Within DFT-LDA, Sn2GeSi [Pm] (uniaxial strain ε = -2% along [001]) is found to have a strain energy of 3.646 meV/atom and a uniaxial stress (tension positive) of -2.145 GPa. Within r²SCAN+D4, GaBNP [P-6m2] is found to have an enthalpy of formation of -0.2 eV atom⁻¹. Ga8P3As2Sb3 [Pm] (+2.4% biaxial strain in the (100) plane, other dimensions held) was studied in SevenNet-0 (machine-learned potential), where its strain energy equals 10.03 meV/atom and its average in-plane stress (tensile positive) equals 2.567 GPa. As measured, MnO2 (P42/mnm) has an ordered moment of 2.34 μB (for Mn). alpha-manganese(IV) oxide (FM spin arrangement) was studied in PBE+U, where its largest local spin magnetic moment μ_spin equals 3.074 Bohr magnetons. AlSrGe [P-6m2] (same cell size and shape as BaAlGe) was studied in GGA-PBEsol (remark: doubtful: the smearing may have much effect on the result), where its wavenumber of the lowest-lying optical phonon at the Brillouin zone centre (negative if imaginary) equals -31.21 cm^-1. A 2D slab of BiLiCl4 (-0.75% in-plane biaxial strain) was studied in HSE06@PBE, where its calculated smallest valence-to-conduction band gap at the same k-point equals 4.125 eV. Experimentally, PbSe (Fm-3m) has a bulk modulus of 54.1 GPa. Within GGA-PBEsol, rock-salt lead monoselenide is found to have a bulk modulus B of 54 GPa. CrCo3C3 [P63/mmc] was studied in GGA-PBE, where its largest local spin magnetic moment μ_spin equals 1.430 Bohr magnetons. Within GGA-PBEsol, TiMg2SiO6 [R3] (remark: doubtful: it includes the strain energy of another functional's geometry) is found to have an enthalpy of formation of -2.9 eV atom⁻¹. In the lab, unstrained MgS (Fm-3m) shows a refractive index of 2.271 (at 589 nm, 298 K). In the lab, unstrained MgS (rock-salt, Fm-3m) shows an electronic permittivity of 5.11. MgS [P3m1] (+1% biaxial strain in the (0001) plane) was studied in r²SCAN, where its wavenumber of the lowest-lying optical phonon at the Brillouin zone centre (negative if imaginary) equals 38.15 cm^-1, its average high-frequency dielectric constant equals 3.758, its directionally averaged long-wavelength refractive index equals 1.938 and its optical anisotropy Δn (n_e − n_o) equals 0.002. RuNb2N3 [I4/mmm] was studied in MACE-MPA-0 (machine-learned potential) (remark: doubtful: it relaxed to a cell whose proportions differ from the given one's by over 8%), where its volume per atom equals 11 Å³ per atom. As measured, unstrained SrRuO3 (orthorhombic) has a saturation moment per atom of 0.28 μB (low temperature). SrRuO3 [I4/mcm] (+2.4% uniaxial strain along [100]) was studied in AM05, where its total magnetic moment per atom equals 0.3 Bohr magnetons per atom. Experimentally, unstrained GeO2 (P42/mnm) has a volume of 9.26 Å³/atom (diffraction). alpha-cristobalite germanium oxide (ε_biax = -1.6% in the (001) plane) was studied in DFT-LDA, where its volume per atom equals 13 Å³ per atom. Within MACE-MPA-0 (machine-learned potential), Li2SrTaNbO7 [I4mm] is found to have a volume per atom of 12 Å³ per atom. ZrHf3S8 [P-42m] was studied in r²SCAN, where its volume per atom equals 20 Å³ per atom. TiHfC [R3m] (ε_biax = +0.5% in the (10-10) plane) was studied in GGA-PBE, where its volume per atom equals 15 Å³ per atom. Sr2FeI6 [Fm-3m] (at 6 GPa) was studied in r²SCAN, where its calculated smallest valence-to-conduction band gap at the same k-point equals 1.212 eV. Zr2Ir [I4/mcm] was studied in r²SCAN, where its density of states N(E) averaged over approximately E_F ± 0.2 eV equals 0.978 states/eV per atom. Within HSE, a 2D slab of molybdenum(IV) sulfide is found to have a calculated E_g of 2.2 eV. YAlO3 [R-3c] (+2.25% biaxial strain in the (0001) plane, other dimensions held) was studied in GGA-PBEsol, where its wavenumber of the lowest-lying optical phonon at the Brillouin zone centre (negative if imaginary) equals 40.88 cm^-1. Within GGA-PBEsol, SnSi3O8 [C2/m] (ε_biax = -2% in the (010) plane) is found to have a d_max from O to its first coordination shell of 2.010 Å and an ε_⊥ (normal to the (010) plane) of 1.254 %. GeScSbS4 [I-4m2] was studied in GGA-PBE, where its enthalpy of formation equals -0.7 eV atom⁻¹. CuY2KS4 [Cmcm] (ε_biax = -0.5% in the (001) plane) was studied in PET-OMAD-S+D3(BJ) (machine-learned potential), where its strain energy equals 0.396 meV/atom and its average in-plane stress (tensile positive) equals -0.617 GPa. GaAl3PSbAs2 [Amm2] (+3.6% biaxial strain in the (001) plane, other dimensions held) was studied in HSE06@PBE, where its calculated smallest valence-to-conduction band gap at the same k-point equals 1.068 eV. A 2D slab of SnPbO2 (uniaxial strain of +1.5% parallel to the shortest primitive vector) was studied in revPBE, where its strain energy equals -0.002 meV/atom and its in-plane uniaxial stress (+ tensile, − compressive) equals -0.004 N/m. Ta2ScYO8 [C2] (+2.25% shear deformation between [100] and [010]) was studied in GGA-PBE (remark: doubtful), where its reciprocal of the direction-averaged inverse hole effective mass equals 2.132 m₀. AlInO3 [R3c] (+1% (10-10) biaxial strain, out-of-plane dimension fixed) was studied in DFT-LDA, where its effective mass of electrons equals 0.27 m₀. In the lab, SrSnO3 (Pnma) shows a volume of 13.07 Å³/atom (diffraction). strontium tin oxide [R-3] was studied in MACE-MPA-0 (machine-learned potential), where its volume per atom equals 15 Å³ per atom. Within GGA-PBE, Zr3HfO8 [Amm2] is found to have a volume per atom of 11 Å³ per atom. Ba2CuCl4I2 [I4/mmm] was studied in MACE-MPA-0 (machine-learned potential), where its enthalpy of formation equals -1.7 eV atom⁻¹. Within r²SCAN, CuNaH2O2 [C2] is found to have an effective mass of electrons of 1.05 m₀. Within GW (G0W0 from PBEsol), AlGaN2 [P3m1] (ε_biax = -3% in the (0001) plane) is found to have a calculated E_g of 3.8 eV.